Calculated properties

## triclinic Li3Al5Te8 [P1, triclinic]
r2SCAN+rVV10 results
V/N: 29.6 Å^3/atom

## orthorhombic Zr3In [Cmcm, orthorhombic]
r2SCAN meta-GGA results
shear elastic modulus: 34 GPa
Young's modulus (Y): 92 GPa

## Cs2K2Ge3Ta2SiO15 [P1]
r2SCAN meta-GGA results
incompressibility: 50 GPa

## trigonal Nb3Si2Se4S2F6 [P3, trigonal]
optB86b-vdW results
enthalpy of formation: -1.90 eV/atom

## cubic Rb2MoO4 (rubidium molybdate) [Fd-3m, cubic]
r2SCAN+rVV10 results
enthalpy of formation: -2.24 eV/atom
measured: Rb2MoO4 (C2/m): formation enthalpy -1493.7 kJ/mol

## Mg3(SO4)2(SeO4) [I41/amd]
r2SCAN meta-GGA results
shear elastic modulus: 43 GPa
Young's modulus (Y): 113 GPa

## Rh2Mo3O12 [Cmmm]
r2SCAN+U results
enthalpy of formation: -1.52 eV/atom

## monoclinic Cd2Al4Cr3Te12 [C2/m, monoclinic]
r2SCAN+rVV10 results
exfoliation energy: 15.2 meV/Å^2

## orthorhombic Rb2SnP2 [Ibam, orthorhombic], (100) surface plane
r2SCAN meta-GGA results
surface energy: 0.28 J m⁻²

## orthorhombic GdFeSc30Te16Se32 [Pmm2, orthorhombic], (010) surface plane
r2SCAN+rVV10 results
surface energy: 0.50 J m⁻²

## cubic Ga8As7P [F-43m, cubic], (311) surface plane
r2SCAN meta-GGA results
surface energy: 0.91 J m⁻²

## cubic Cu3WO6 [Pa-3, cubic]
r2SCAN meta-GGA results
maximum on-site magnetic moment: 0.61 μB
saturation magnetic polarisation J_s: 0.00 T
lowest energy among non-FM spin configurations, referenced to FM: -23 meV per magnetic atom

## triclinic Na2Mo3Se4 [P-1, triclinic]
r2SCANh results
net magnetization: 0.00 μB per atom

## V8O15 [P-1], (1-10) surface
r2SCAN meta-GGA results
surface energy: 0.88 J m⁻²

## monoclinic LiZr2Sn3TaO13 [P21, monoclinic], H interstitial defect
the study of a defect (r2SCAN, against HSE06's band edges, with one trapped carrier's self-interaction removed) results
defect formation energy (DFE) with E_F at the center of the band gap, under defect-favoring growth conditions: -0.20 eV

## hexagonal Ti5Si3C [P63/mcm, hexagonal], face: (0 0 1)
a learned potential, on slabs that it relaxed and DFT didn't results
Wulff-averaged surface energy from slabs optimized by a machine learning interatomic potential without DFT relaxation: 2.49 J m⁻²
area fraction of the dominant facet family in the Wulff shape (MLIP-relaxed slabs, no DFT relaxation): 34 %
equilibrium crystal shape (ECS) flatness (slabs relaxed by ML potential, not DFT): 1.02
elongation of the equilibrium crystal shape from slabs relaxed with a machine-learned potential rather than DFT: 1
Wulff shape sphericity (MLIP-relaxed slabs, no DFT relaxation): 0.97
Wulff area fraction of {001} from slabs relaxed with a machine-learned potential and not with DFT: 2 %

## rhombohedral Hf2Nb2C3As2 [R-3m, rhombohedral]
r2SCAN meta-GGA results
V/N: 14.4 Å^3/atom

## tetragonal Tl2ZnGeTe4 [I-42m, tetragonal]
r2SCAN+rVV10 results
incompressibility: 29 GPa

## monoclinic Fe3Ni6H8 [C2/m, monoclinic]
a learned potential, on slabs that it relaxed and DFT didn't results
Wulff-averaged surface energy from slabs optimized by a machine learning interatomic potential without DFT relaxation: 0.74 J m⁻²
area fraction of the dominant facet family in the Wulff shape (MLIP-relaxed slabs, no DFT relaxation): 57 %
equilibrium crystal shape (ECS) flatness (slabs relaxed by ML potential, not DFT): 1.04
elongation of the equilibrium crystal shape from slabs relaxed with a machine-learned potential rather than DFT: 1.22
Wulff shape sphericity (MLIP-relaxed slabs, no DFT relaxation): 0.85

## monoclinic AlTcN2 [C2, monoclinic]
r2SCAN meta-GGA results
enthalpy of formation: -0.51 eV/atom

## trigonal Sb2Te3 (antimony telluride) [P-3c1, trigonal]
r2SCAN+D4 results
V/N: 34.5 Å^3/atom
measured: Sb2Te3 (R-3m): volume 31.24 Å³/atom (diffraction)

## Be2GeO4 [R-3]
r2SCAN meta-GGA results
volumetric mass density: 3.89 g/cm^3
signed distance to the hull of all other phases (positive above): -14 meV per atom
cohesive energy per atom: 5.76 eV/atom
measured: density 3.868 g/cm³ (R-3)

## tetragonal Zn3BeSe4 [P-4m2, tetragonal]
HSE06 with spin-orbit coupling where it matters, averaged at 300 K, over all directions results
⟨m_h*⟩ (HSE06): 0.59 mₑ

## orthorhombic BaCaPd4Si4 [Pmma, orthorhombic], (012) surface plane
r2SCAN meta-GGA results
surface energy: 1.01 J m⁻²